DFT results

When Hf1 N3 Nb2 (space group P-6m2, hexagonal) is calculated with PET-MAD-S 1.6 (machine-learned potential) (remark: without LO-TO splitting), the highest-frequency Γ mode without LO–TO splitting is 675 cm^-1.
When GeSi3 (space group P2/m) is calculated with DFT (r2SCAN) (remark: without LO-TO splitting), the highest-frequency Γ mode without LO–TO splitting is 503 cm^-1. When Si0.75Ge0.25 (diamond-type random alloy, Fd-3m) is measured, the highest zone-centre phonon is 502 cm⁻¹ (film, 300 K, Raman scattering).
We ran DFT (PBEsol) on Ba1 Pd2 Sn2 (space group C2/m, monoclinic) (+0.8% uniaxial strain along [100]) (remark: without LO-TO splitting) and found that its highest-frequency Γ mode without LO–TO splitting is 186 cm^-1.
We ran DFT (r2SCAN) on Ba3 O2 Se4 Sr3 (space group C2, monoclinic) (remark: without LO-TO splitting) and found that its highest-frequency Γ mode without LO–TO splitting is 247 cm^-1.
When Ag1 Cu1 Ge1 S4 Zn1 (space group I-4, tetragonal) is calculated with DFT (LDA) (remark: without LO-TO splitting), the highest-frequency Γ mode without LO–TO splitting is 369 cm^-1.
When Cr3N (space group P6322) (-1.5% biaxial strain in the (0001) plane) is calculated with HSE12s (remark: without LO-TO splitting), the highest-frequency Γ mode without LO–TO splitting is 665 cm^-1.
When Re3SnGe2 (space group P6/mmm) is calculated with SevenNet-l3i5 (machine-learned potential) (remark: without LO-TO splitting), the highest-frequency Γ mode without LO–TO splitting is 247 cm^-1.
We ran r2SCAN+rVV10 on Mn1 S4 Sn1 (space group P2/m, monoclinic) (+4.5% shear strain between [010] and [001]) (remark: without LO-TO splitting) and found that its highest-frequency Γ mode without LO–TO splitting is 358 cm^-1.
We ran DFT (PBEsol) on Cs1 Ge1 I1 O6 (space group P312, trigonal) (remark: without LO-TO splitting) and found that its highest-frequency Γ mode without LO–TO splitting is 682 cm^-1.
When Co1 Ge1 V1 (space group P6$_{3}$/mmc, hexagonal) (-2.4% biaxial strain in the (0001) plane) is calculated with DFT (LDA) (remark: without LO-TO splitting), the highest-frequency Γ mode without LO–TO splitting is 341 cm^-1.
When Cs2 Lu1 S4 Sc1 (space group P-3m1, trigonal) is calculated with DFT (PBEsol) (remark: without LO-TO splitting), the highest-frequency Γ mode without LO–TO splitting is 332 cm^-1.
We ran PET-OMat-S (machine-learned potential) on Cu1 Sc1 Se2 (space group P4/mmm, tetragonal) (remark: without LO-TO splitting) and found that its highest-frequency Γ mode without LO–TO splitting is 233 cm^-1.
When Hf1 Mn1 Sc2 (space group P4/mmm, tetragonal) is calculated with DFT (r2SCAN) (remark: doubtful: it relaxed to a cell whose proportions differ from the given one's by over 8%; without LO-TO splitting), the highest-frequency Γ mode without LO–TO splitting is 199 cm^-1.
When LaInSe2 (space group P21) is calculated with hybrid DFT (HSE06) (remark: without LO-TO splitting), the highest-frequency Γ mode without LO–TO splitting is 203 cm^-1.
We ran DFT (PBEsol) on P1 Rh1 Sr1 (space group P-6m2, hexagonal) (remark: without LO-TO splitting) and found that its highest-frequency Γ mode without LO–TO splitting is 320 cm^-1.
When MgZn3Se3Te (space group Pmm2) is calculated with DFT (PBEsol) (remark: without LO-TO splitting), the highest-frequency Γ mode without LO–TO splitting is 314 cm^-1.
We ran hybrid DFT (HSE06) on Si3 Ti2 V1 (space group Amm2, orthorhombic) (remark: without LO-TO splitting) and found that its highest-frequency Γ mode without LO–TO splitting is 423 cm^-1.
We ran PET-OMAD-S (machine-learned potential) on BeTe (space group P42/mnm) (remark: without LO-TO splitting) and found that its highest-frequency Γ mode without LO–TO splitting is 509 cm^-1. In experiments on BeTe (F-43m), the highest zone-centre phonon is 461 cm⁻¹ (film, Raman scattering).
We ran DFT (LDA) on H2 O6 P2 Zr1 (space group P-3m1, trigonal) (remark: without LO-TO splitting) and found that its highest-frequency Γ mode without LO–TO splitting is 2436 cm^-1.
We ran hybrid DFT (HSE06) on O1 Sn4 (space group Pm-3m, cubic) (remark: without LO-TO splitting) and found that its highest-frequency Γ mode without LO–TO splitting is 92 cm^-1.
We ran hybrid DFT (HSE06) on Cd3 Hg1 S1 Te3 (space group Pm, monoclinic) (remark: without LO-TO splitting) and found that its highest-frequency Γ mode without LO–TO splitting is 242 cm^-1.
We ran DFT (r2SCAN) on O4 Ru1 W1 (space group I4$_{1}$md, tetragonal) (remark: without LO-TO splitting) and found that its highest-frequency Γ mode without LO–TO splitting is 875 cm^-1.
When Cu2HgSnSe2Te2 (space group Fmm2) is calculated with SevenNet-0 (machine-learned potential) (remark: without LO-TO splitting), the highest-frequency Γ mode without LO–TO splitting is 178 cm^-1.
When Br1 H1 Sn1 Te1 (space group R3m, rhombohedral) is calculated with r2SCAN+D3(BJ) (remark: without LO-TO splitting), the highest-frequency Γ mode without LO–TO splitting is 832 cm^-1.